According to DFT-r2SCAN, LaAu₂GaGe (space group I4mm) has a net spin moment of 0.0 μ_B/atom.
At the G0W0 with the Bethe-Salpeter equation (from r²SCAN) level, caesium magnesium phosphate (space group P2₁/c) shows a calculated optical band gap (G0W0-BSE) of 7.14 eV, a lowest direct exciton energy (G0W0+BSE) of 7.21 eV and a calculated binding energy of the exciton associated with the optical gap of 1.00 eV.
At the r²SCAN+rVV10 level, rock-salt RbBr (space group Fm-3m) shows a cell volume per atom of 40 Å3/atom. When it is measured, the volume is 40.65 Å³/atom (diffraction).
According to AFQMC on cohesion (against r²SCAN), Cs₂NaInH₆ (space group Fm3̄m) has an AFQMC correction to the cohesive energy of 0.02 eV/atom.
At the r²SCANh level, K₂CdGeO₄ (space group I4̄) shows a formation enthalpy of -1.8 eV/atom.
At the DFT-r2SCAN level, BaPdSb (space group P63/mmc) shows a bulk elastic modulus of 56 GPa.
According to r²SCAN+rVV10, Ge5As2Te (space group C2/m) has a net spin moment of 0.0 μ_B/atom.
According to DFT-PBE, NbGa₅ (space group I4/mmm) has a calculated band gap of 0.0 eV.
According to DFT-r2SCAN, Nb6GaAl (space group Pm-3) has a density of 7.85 g/cc, a signed distance to the hull of all other phases (positive above) of 37 meV per atom, a cohesive energy of 5.86 eV/atom and an electronic density of states at the Fermi level N(EF) of 1.44 per eV per atom.
According to DFT-HSE06, silver(I) phosphate (space group Ccc2) has a calculated Eg (direct) of 1.98 eV.
According to DFT-PBE, Na₄O(O₂) (space group C2/m) has a density of 2.36 g/cc, a signed distance to the hull of all other phases (positive above) of 21 meV per atom and a cohesive energy of 3.05 eV/atom.
At the DFT-r2SCAN level, SrLu2ThO6 (space group P-3m1) shows a calculated Eg (direct) of 4.56 eV.
According to DFT-r2SCAN, Ba₃CdSn₂ (space group P3̄m1) has a net spin moment of 0.0 μ_B/atom.
According to DFT-HSE06, Lu2BeSe4 (space group Fd-3m) has a calculated Eg (direct) of 1.02 eV.
According to DFT-r2SCAN, Rb₄CoO₂F₃ (space group P2₁) has a formation enthalpy of -2.2 eV/atom.
At the DFT-PBE level, Cs₂Fe₂WO₇ (space group C2) shows a formation enthalpy of -1.8 eV/atom.